First-principles data

DFT-r2SCAN gives monoclinic CmAsS (No. 11) a net moment of 0.00 μB per formula unit.
r²SCAN+U predicts that Sr10CuFe4O20 (I4/m) has an electrons per atom (filled shells, Cu 3d) of 9.0, a band centre from the Fermi level (filled shells, Cu 3d) of -4.11 eV, an electrons per atom (filled shells, Fe 3d) of 5.6, a band centre from the Fermi level (filled shells, Fe 3d) of -5.89 eV, an electrons per atom (filled shells, O 2p) of 5.2 and a band centre from the Fermi level (filled shells, O 2p) of -2.29 eV.
DFT-HSE06 gives Cs3UNp2S6 (C2/m) a calculated least direct gap of 0.63 eV.
r²SCAN+U shifted to the HSE06 gap gives monoclinic La$_{2}$FeInO$_{6}$ (No. 14) a refractive index at 589 nm (nearly perpendicular to the ab plane) of 2.15, a refractive index at 589 nm (at 24° from b) of 2.18 and a refractive index at 589 nm (at 24° from a) of 2.19.
DFT-r2SCAN gives monoclinic Sc$_{6}$Si$_{2}$PSe$_{3}$ (No. 12) a states at the Fermi level per eV per atom of its element (Sc 3d) of 0.33, a states at the Fermi level per eV per atom of its element (Si 3p) of 0.11, a states at the Fermi level per eV per atom of its element (P 3p) of 0.039 and a states at the Fermi level per eV per atom of its element (Se 4p) of 0.046.
r²SCAN+rVV10 gives monoclinic Y$_{6}$Sb$_{3}$As$_{2}$Se (No. 12) an interband ε2 (0.5 eV) of 0.59, an interband ε2 (0.75 eV) of 0.28, an interband ε2 (1 eV) of 1.2, an interband ε2 (1.25 eV) of 5.3, an interband ε2 (1.5 eV) of 7.7 and an interband ε2 (2 eV) of 9.9.
DFT-r2SCAN predicts that orthorhombic LaCu$_{6}$Ga$_{6}$ (No. 71) has a states at the Fermi level of 0.23 per eV per atom.
DFT-r2SCAN predicts that tetragonal NbPt$_{4}$Zn$_{3}$ (No. 123) has an interband ε2 (3 eV) of 13 and an interband ε2 (5 eV) of 8.5.
DFT-r2SCAN gives tetragonal Sr$_{6}$ZnIn (No. 139) a field gradient Vzz (Zn) of -1.52 ×10²¹ V/m², a field gradient's asymmetry (Zn) of 0.00, a quadrupole coupling size (Zn) of 4.49 MHz, a highest NQR line (Zn) of 1.35 MHz, a field gradient Vzz (In) of 2.04 ×10²¹ V/m² and a field gradient's asymmetry (In) of 0.00.
DFT-r2SCAN predicts that AgMgP2O7 (C2) has a shear modulus of 55.4 GPa, a Young's modulus of 143 GPa, a Poisson ratio of 0.29, a density of 4.05 g/cm³, a hydrostatic bulk modulus of 108 GPa and a universal anisotropy index of 0.80.
DFT-HSE06 gives ZnV2Te2O10 (P-1) a calculated band gap of 3.09 eV.
DFT-r2SCAN gives trigonal Mo$_{2}$C (No. 164) an absorption of a small sphere in water (400 to 700 nm) of 11 μm²/μm³ and an absorption of a small sphere in water (700 to 1350 nm) of 4.0 μm²/μm³.
As measured, CdSiAs2 (I-42d) has a band gap of 1.6 eV and a band gap of 1.6 eV. DFT-HSE06 predicts that chalcopyrite CdSiAs$_{2}$ has a calculated least direct gap of 1.43 eV and a calculated band gap with spin-orbit coupling of 1.39 eV.
DFT-r2SCAN predicts that orthorhombic Ti$_{2}$TaRh$_{5}$ (No. 55) has a resistivity times mean free path along worst axis of 38.8 ×10⁻¹⁶ Ω m².
DFT-r2SCAN gives orthorhombic Sr$_{2}$Zn$_{3}$O$_{5}$ (No. 71) an electron mass (along c) of 0.31 m_e, an electron mass (along b) of 0.35 m_e and an electron mass (along a) of 0.38 m_e.
r²SCAN+rVV10 shifted to the HSE06 gap gives Pb2SCl2 (P-3m1) a refractive index at 589 nm (across c) of 2.77 and a refractive index at 589 nm (along c) of 2.62.
DFT-r2SCAN gives monoclinic CuZn$_{2}$F$_{8}$ (No. 12) a states at the Fermi level of 0.21 per eV per atom.
r²SCAN+rVV10 gives NaCuPuTeSe2 (P21/m) an electrons per atom (filled shells, Cu 3d) of 9.7, a band centre from the Fermi level (filled shells, Cu 3d) of -2.37 eV, an electrons per atom (filled shells, Pu 6d) of 2.4, an electrons per atom (filled shells, Pu 5f) of 5.2, a band centre from the Fermi level (filled shells, Pu 5f) of -1.39 eV and an electrons per atom (filled shells, Te 5s) of 1.8.
DFT-r2SCAN gives hexagonal Ti$_{2}$CSe (No. 194) an absorption of a small sphere in water (400 to 700 nm) of 17 μm²/μm³ and an absorption of a small sphere in water (700 to 1350 nm) of 6.5 μm²/μm³.
DFT-r2SCAN gives tetragonal HfPd$_{7}$As$_{2}$ (No. 139) an electrons per atom (filled shells, As 4p) of 3.5 and a band centre from the Fermi level (filled shells, As 4p) of -4.94 eV.
DFT-r2SCAN predicts that orthorhombic Ca$_{3}$Cu$_{11}$ (No. 71) has a mean Bader charge (Ca) of 1.38 e and a mean Bader charge (Cu) of -0.38 e.
r²SCAN shifted to the HSE06 gap predicts that Mn4P6N12S (I-43m) has a refractive index at long wavelengths of 1.98, an electronic permittivity of 3.92, a refractive index at 589 nm of 2.01, a Abbe number of 42, an onset of direct absorption at 1 per μm of 5.22 eV and a calculated onset above band gap of 0.19 eV.
DFT-r2SCAN predicts that Ti6Rh2N (P21/c) has a mean interband ε2 from 800 to 2500 nm of 38.
r²SCAN shifted to the HSE06 gap predicts that trigonal Tl$_{2}$Pb$_{2}$Ge$_{2}$O$_{7}$ (No. 164) has an onset of direct absorption at 1 per μm of 4.00 eV, a calculated onset above band gap of 0.48 eV, an onset of direct absorption at 10 per μm of 4.44 eV, a direct absorption at 589 nm of 0.00 per μm and an efficiency of an ideal solar cell 0.5 μm thick by direct absorption of 0.2 %.
DFT-r2SCAN gives tetragonal AgGaSn (No. 129) an interband ε2 (3 eV) of 9.0 and an interband ε2 (5 eV) of 2.6.
DFT-r2SCAN gives tetragonal Ba$_{2}$Pt$_{3}$CuZn$_{4}$ (No. 115) a plasma frequency of 3.91 eV, a rms Fermi velocity of 5.81 ×10⁵ m/s, a resistivity times mean free path of 20.0 ×10⁻¹⁶ Ω m², a lowest plasma frequency of 2.91 eV, a highest plasma frequency of 4.33 eV and a resistivity times mean free path along best axis of 16.7 ×10⁻¹⁶ Ω m².
DFT-r2SCAN predicts that La5Sn3C (P63/mcm) has a magnetisation of 0.039 T and a spin polarisation at Fermi level of -50 %.
DFT-r2SCAN gives rhombohedral Y$_{8}$As$_{4}$PS$_{3}$ (No. 166) a nearest neighbours (Y–P) of 2.82 Å, a nearest neighbours (Y–As) of 2.84 Å and a nearest neighbours (Y–S) of 2.85 Å.
r²SCAN+rVV10 predicts that HfBi2 (I4/mcm) has a permittivity at 633 nm (ε1) of 14 and a permittivity at 633 nm (ε2) of 29.
DFT-r2SCAN predicts that rhombohedral Sc$_{2}$Pd$_{4}$InSn (No. 166) has a states at Fermi level with spin-orbit coupling of 0.47 per eV per atom.
DFT-r2SCAN predicts that orthorhombic Ca$_{4}$Pd (No. 72) has an absorption of a small sphere in water (400 to 700 nm) of 70 μm²/μm³ and an absorption of a small sphere in water (700 to 1350 nm) of 4.6 μm²/μm³.
DFT-r2SCAN gives tetragonal YScMgRu (No. 99) (remark: metallic, and in good metals electrons carry most of the heat) a bulk over shear modulus of 1.95, a longitudinal sound speed of 4.76 km/s, a transverse sound speed of 2.63 km/s, a mean sound speed of 2.93 km/s, a Debye temperature of 310 K and a minimum lattice thermal conductivity of 0.71 W/(m K).